crystal; space group; case; lab value; functional; volume [Å³/atom]
trigonal ordered Ba0.5Sr0.5HgSb; #164; -; -; r2SCAN; 32.2
trigonal Zn3Mg3Se4Te2; #156; -; -; PET-OMAD-S+D3(BJ) (machine-learned potential); 25.3
tetragonal Ni2MnAlC; #123; -; -; PET-OMat-S (machine-learned potential); 10.7
tetragonal Sn2CuSrGe; #107; -; -; PET-OMat-S (machine-learned potential); 24.5
monoclinic C4O2S4; #14; -; volume = 17.27 Å³/atom (293 K, diffraction); rVV10; 16.5
H4NiO2I2; Pmna; at 2.5 GPa; -; r2SCAN+rVV10; 14.2
Sr2CoTaO6; Fm-3m; -; -; CHGNet 0.3.0 (machine-learned potential); 12.8
monoclinic AuScSrSe3; #11; -; -; PET-OMAD-S (machine-learned potential); 23.3